DFT results

rev-vdW-DF2 predicts that the (100) surface of In3PAs2 [I-4m2] (4.3 Å film) (remark: doubtful: it includes the strain energy of another functional's geometry) has a surface energy per unit area of 0.54 J m⁻².
When bulk BiSbSe2Te (tetradymite solid solution, R-3m) is measured, the band gap is 0.3 eV (77 K, scanning tunneling spectroscopy). HSE06@PBE gives an ultrathin sheet of rhombohedral BiSbSe₂Te [R-3m] (2L) a calculated lowest direct bandgap of 0.847 eV.
r2SCAN predicts that a neutral Ti vacancy in C49 TiSi2 [Cmcm] (30-atom cell, Si-rich) (remark: doubtful: it includes the strain energy of another functional's geometry) has a defect formation enthalpy ΔHf of 1.32 eV.
PBE gives Mo substituting for Hf (site 5 of 5) in Hf7TiC4N4 [Pmm2] (1 in 14) a ΔE_sub of 3.09 eV.
Experimentally, Fe0.6Ni0.4 (alloy, Fm-3m) has an ordered moment of 2.44 μB (polycrystal, for Fe, 298 K, disordered, neutron scattering). vdW-DF-cx predicts that orthorhombic Fe₃Ni₂ intermetallic [Immm] has an average DOS within approximately ±0.2 eV of the Fermi level of 0.867 states/eV per atom, a near-EF spin polarization of -52.82 % and a largest atomic spin magnetic moment of 2.600 Bohr magnetons.
PBE gives the (010) facet of monoclinic ordered Hf₀.₅Zr₀.₅O₂ [Pc] (slab thickness = 10.6 Å) a mean NN distance of 2.021 Å, a film thickness (nucleus to nucleus) of 10.26 Å and a separation of the closest pair of atoms of 1.988 Å.
Experimentally, SnS (Pnma) has a smallest direct gap of 1.39 eV (alpha-SnS, orthorhombic Pnma, single crystal, 27 K, spectroscopic ellipsometry). r2SCAN+rVV10 gives alpha-SnS [Pnma] a calculated lowest direct bandgap of 1.363 eV.
SevenNet-l3i5+D3(BJ) (machine-learned potential) predicts that the (10-10) facet of InN (indium nitride) (slab thickness = 9.3 Å) has a surface energy per unit area of 1.45 J m⁻².
LAK gives the (010) facet of monoclinic InGaAlP₃ (indium gallium aluminum phosphide) [Cm] (slab thickness = 4.0 Å) (remark: doubtful: it includes the strain energy of another functional's geometry) a surface energy per unit area of 0.69 J m⁻².
PBE predicts that the Vac_{Se} (q = 0) defect in tetragonal CsSeO₄ [I4₁/amd] (supercell size: 24 atoms) has an average DOS within approximately ±0.4 eV of the Fermi level of 0.592 states/eV per atom.
In experiments on Cu (Fm-3m), the mean surface energy is 1.78 J/m². EAM (force field) gives the (11-20) facet of hcp Cu [P6₃/mmc] (slab thickness = 5.1 Å) a surface energy per unit area of 2.11 J m⁻².
MACE-MPA-0 (machine-learned potential) gives the (11-20) facet of rhombohedral InAlAsSb [R3m] (slab thickness = 7.9 Å) a surface energy per unit area of 0.25 J m⁻².
r2SCAN predicts that the Vac_{N} (q = 0) defect (next to 4 Ti and 2 Zr) in orthorhombic ordered Zr₀.₂₅Ti₀.₇₅N [Cmmm] (32-atom cell, chemical potentials of the pure elements) (remark: doubtful: it includes the strain energy of another functional's geometry) has a defect formation enthalpy ΔHf of 3.22 eV.
In experiments on bulk PdSi (B31, Pnma), the band gap is 0 eV (a metal, no gap). PBEsol gives the (001) facet of orthorhombic PdSi (slab thickness = 9.1 Å) a calculated band-gap energy of 0.00 eV.
vdW-DF-cx gives the (110) facet of tetragonal Li₄SrN₂ (lithium strontium nitride) [I4₁/amd] (slab thickness = 6.7 Å) an electron work function of 3.15 eV.
MACE-MPA-0 (machine-learned potential) gives HfV2TiO8 [Pm] a GH of 22.56 GPa, a VRH-averaged elastic modulus E of 61.66 GPa, a maximum zone-centre phonon frequency ω_max of the modelled cell of 868.8 cm⁻¹, a polycrystalline Poisson's ratio ν (Hill average) of 0.367, a longitudinal wave speed cL in a polycrystal of 5.522 km/s and a transverse sound velocity vt of the polycrystalline aggregate of 2.532 km/s.
PBEsol gives the (001) facet of monoclinic VNbSe₄ (vanadium niobium selenide) [P2₁/c] (slab thickness = 11.5 Å) an average DOS within approximately ±0.2 eV of the Fermi level of 0.580 states/eV per atom, a near-EF spin polarization of 35.78 % and a largest atomic spin magnetic moment of 0.888 Bohr magnetons.
PBEsol gives the (11-20) facet of rhombohedral AgCrSeTe [R3m] (slab thickness = 5.6 Å) a magnetization M of 0.75 μ_B/atom.
r2SCAN predicts that the (100) facet of monoclinic ordered PbS₀.₈Se₀.₂ [C2/m] (slab thickness = 6.2 Å) has an ionisation energy of 4.81 eV.
PBEsol predicts that trigonal AgCuBr₂ (silver copper bromide) [P3m1] (remark: doubtful: it includes the strain energy of another functional's geometry) has an enthalpy of formation of -0.32 eV per atom.
PBE predicts that Pb2Si4C5Ge [Pm] has a mean atomic volume of 14.6 Å³ per atom.
PBEsol predicts that cubic CaScPt₄ intermetallic [F-43m] has an average DOS within approximately ±0.4 eV of the Fermi level of 0.681 states/eV per atom.
PBEsol gives monoclinic ordered Ge₀.₂₅Si₀.₇₅O₂ [C2] a calculated band-gap energy of 4.77 eV.
PBE gives the (110) facet of CsCl-type MgAg (slab thickness = 13.9 Å) an electron work function of 4.08 eV.